Computed values

compound; symmetry; system; functional; remark; result; observed
2H-WSe2; P63/mmc; +1.5% biaxial strain in the (0001) plane; optB88-vdW; -; calculated smallest direct gap 1.273 eV; unstrained WSe2 (2H, P63/mmc): smallest direct gap 1.78 eV (single crystal, 117 K, A exciton series limit, n = 2 to 5, thickness above 200 nm, exciton absorption series)
t-selenium; -; biaxial ε_∥ = -2%, (101̄0) plane; PET-OMat-S+D3(BJ) (machine-learned potential); -; volume 25 Å³ per atom; unstrained Se (P3121): volume 27.26 Å³/atom (diffraction)
cubic SnCu₄Sc; F4̄3m; -; DFT-HSE06; -; density of states within about 0.4 eV of the Fermi level 0.526 states/eV per atom; -
trigonal Rh₄S₃OCl₄; P3m1; -; r²SCAN+rVV10; -; "elastic constant C13 17.83 GPa; elastic constant C33 30.86 GPa; elastic constant C44 8.15 GPa; Poisson's ratio (Hill average) 0.273"; -
Ti; P6/mmm; +2.4% uniaxial strain along [1-100]; rSCAN; doubtful: the average over energy may be far from the value at the Fermi level itself, and can even change the other way; density of states within about 0.2 eV of the Fermi level 0.841 states/eV per atom; -
BaYZn4; Immm; on the lattice of CaYZn4; HISS; -; calculated band gap 0.0 eV; -
rhombohedral AlGa₆N₇; R3m; -; DFT-PBEsol; -; "elastic constant C13 86.86 GPa; elastic constant C33 396.8 GPa; elastic constant C44 92.65 GPa; Poisson's ratio (Hill average) 0.263; Vickers hardness (empirical estimate) 16.20 GPa; longitudinal speed of sound in a polycrystal 7.627 km/s"; -
tetragonal Zn₄Hg₃Se₇; I4̄m2; -; PET-OMAD-S (machine-learned potential); -; "lowest optical phonon at the zone centre (negative if imaginary) 22.14 cm⁻¹; mean lattice thermal conductivity at 300 K 1.822 W/(m K); lattice thermal conductivity across the c axis at 300 K 2.189 W/(m K); mean lattice thermal conductivity at 300 K with a single isotope of each element 1.839 W/(m K)"; -
hexagonal Cu₂Ca₂SiGe; P6̄m2; -; DFT-HSE06; doubtful: it relaxed to a cell whose proportions differ from the given one's by over 8%; lowest optical phonon at the zone centre (negative if imaginary) 78.44 cm⁻¹; -
tetragonal Ni₂HfSi₂; I4/mmm; -; DFT-r2SCAN; -; "lattice constant a 3.724 Å; lattice constant c 9.623 Å; density 8.762 g/cm³; mean distance to the nearest neighbour 2.371 Å; shortest distance from Hf to its first shell of neighbours 2.873 Å; longest distance from Hf to its first shell of neighbours 3.042 Å"; -
orthorhombic ordered Si₀.₅Sn₀.₅; Imm2; -; DFT-HSE06; -; calculated band gap 0.4 eV; -
tetragonal RhMnCaP₂; I4̄m2; -1% [100] uniaxial strain; DFT-r2SCAN; -; "lattice constant c 9.911 Å; density 5.613 g/cm³; mean distance to the nearest neighbour 2.434 Å; shortest distance from Mn to its first shell of neighbours 2.270 Å; longest distance from Mn to its first shell of neighbours 2.287 Å; mean transverse strain 0.346 %"; -
orthorhombic OsMn₂Si; Pmmm; -; DFT-r2SCAN; doubtful; "density of states within about 0.2 eV of the Fermi level 0.387 states/eV per atom; mean Fermi velocity 3.224 10⁵ m/s; spin polarisation near the Fermi level 99.06 %; largest spin moment on one atom 3.350 μB"; -
orthorhombic AuPtRhLu; Pmmm; -; DFT-PBEsol; -; formation energy -0.8 eV per atom; -
hexagonal Al₆Ga₂Ru; P6̄2m; -; DFT-r2SCAN; -; "lattice constant a 7.096 Å; lattice constant c 3.262 Å; density 4.697 g/cm³; mean distance to the nearest neighbour 2.576 Å"; -
hexagonal VLuN₂; P6₃/mmc; constrained to the LuNbN₂ lattice; DFT-r2SCAN; -; "mean distance to the nearest neighbour 2.241 Å; mean distance from the V site to its 6 nearest neighbours 2.212 Å"; -
orthorhombic AuV₅; Cmmm; -; PET-MAD-S 1.6 (machine-learned potential); -; lowest optical phonon at the zone centre (negative if imaginary) 112.8 cm⁻¹; -
hexagonal Rh₅Mg; P6̄2m; -; SevenNet-l3i5 (machine-learned potential); -; "shear modulus (Hill average) 58.53 GPa; Young's modulus (Hill average) 159.6 GPa; elastic constant C11 295.2 GPa; elastic constant C12 163.8 GPa; elastic constant C13 129.2 GPa; elastic constant C33 321.6 GPa"; -
tetragonal Hf₄TiTaSi₄; P4/m; -; DFT-PBEsol; -; calculated band gap 0.0 eV; -
orthorhombic TiZr₂TaN₄; Pmm2; -; DFT-PBEsol; -; formation energy -1.7 eV per atom; -
hexagonal HfTe; P6̄m2; -; DFT-PBEsol; -; formation energy -0.7 eV per atom; -
PtSn2S3Se3; P3m1; -; SCAN+rVV10; -; formation energy -0.4 eV per atom; -
trigonal HgMn₂Mg₃Te₆; P3m1; -; r²SCAN+rVV10; not the ground state; magnetic moment 0.8 μB per atom; -
hexagonal Cu₂Ca₂PAs; P6̄m2; +1.6% [11̄00] uniaxial strain, lateral dimensions fixed; DFT-PBEsol; -; lowest optical phonon at the zone centre (negative if imaginary) 88.92 cm⁻¹; -